Calculated properties

When NiCo2 (Pnma) is calculated with GGA-PBEsol, the volume per atom is 10 A^3/atom. When Cd4MgHgSe4Te2 (Pmm2) (1 + 1 superlattice) is calculated with r²SCAN, the volume per atom is 31 A^3/atom. When niobium diarsenide (C2/m) is calculated with MACE-MPA-0 (machine-learned potential), the volume per atom is 18 A^3/atom. When it is measured, the volume is 18.01 Å³/atom (295 K, diffraction). When AlNbZr (P4/nmm) is calculated with GGA-PBEsol, the volume per atom is 19 A^3/atom.